Task: estimate the r²SCAN+U result for FeNi13O14 (#12).
Answer: maximum magnetic moment on an individual atom 3.41 μB and energy of the lowest non-ferromagnetic order relative to the ferromagnetic state -104 meV per magnetic atom

Q: What does r²SCAN give for LiMg3V3O7 (R3)?
A: The maximum magnetic moment on an individual atom is 2.01 μB, the magnetisation μ0M is 0.00 T and the energy of the lowest non-ferromagnetic order relative to the ferromagnetic state is -206 meV per magnetic atom.

Task: estimate the r²SCAN result for Fe6CoAu2 (P4/nmm) (remark: the magnetic order is undecided).
Answer: maximum magnetic moment on an individual atom 3.11 μB, magnetisation μ0M 1.82 T, Fermi-level spin polarization magnitude 33 % and energy of the lowest non-ferromagnetic order relative to the ferromagnetic state 1 meV per magnetic atom

Task: estimate the r²SCAN result for Mn2GeTe (Ima2).
Answer: maximum magnetic moment on an individual atom 4.16 μB, magnetisation μ0M 0.00 T and Fermi-level spin polarization magnitude 0.00 %

Task: estimate the r²SCAN+rVV10 result for HfTe4V (#10).
Answer: maximum magnetic moment on an individual atom 1.78 μB, magnetisation μ0M 0.10 T, Fermi-level spin polarization magnitude 43 % and energy of the lowest non-ferromagnetic order relative to the ferromagnetic state 20 meV per magnetic atom

Task: estimate the r²SCAN+U result for CuMg4O5 (C2).
Answer: maximum magnetic moment on an individual atom 0.66 μB, magnetisation μ0M 0.00 T and energy of the lowest non-ferromagnetic order relative to the ferromagnetic state -22 meV per magnetic atom

Q: What does r²SCAN give for N3Sc2V (#139)?
A: The maximum magnetic moment on an individual atom is 1.33 μB, the magnetisation μ0M is 0.00 T, the Fermi-level spin polarization magnitude is 0.00 % and the energy of the lowest non-ferromagnetic order relative to the ferromagnetic state is -121.8 meV per magnetic atom.

Q: What does r²SCAN give for NiPt (#10) (remark: the magnetic order is undecided)?
A: The maximum magnetic moment on an individual atom is 1.07 μB, the magnetisation μ0M is 0.55 T, the Fermi-level spin polarization magnitude is 49 % and the energy of the lowest non-ferromagnetic order relative to the ferromagnetic state is 0.0 meV per magnetic atom.
When Ni0.5Pt0.5 (alloy, Fm-3m) is measured, the ordered moment is 0.28 μB (for Ni, magnetic diffuse neutron scattering) and the saturation moment per atom is 0.22 μB (average moment per atom).

Q: What does r²SCAN give for InMo3O6 (#1)?
A: The maximum magnetic moment on an individual atom is 0.54 μB and the magnetisation μ0M is 0.00 T.

Task: estimate the r²SCAN+rVV10 result for PdSr4 (#65).
Answer: maximum magnetic moment on an individual atom 0.02 μB, magnetisation μ0M 0.02 T and Fermi-level spin polarization magnitude 5 %

Task: estimate the r²SCAN+U+rVV10 result for F12MnV2 (#148) (remark: the magnetic order is undecided).
Answer: maximum magnetic moment on an individual atom 4.17 μB, magnetisation μ0M 0.32 T and energy of the lowest non-ferromagnetic order relative to the ferromagnetic state 0.0 meV per magnetic atom

Q: What does r²SCAN give for NiNb2O6 (P42/mnm)?
A: The maximum magnetic moment on an individual atom is 1.64 μB, the magnetisation μ0M is 0.00 T and the energy of the lowest non-ferromagnetic order relative to the ferromagnetic state is -8 meV per magnetic atom.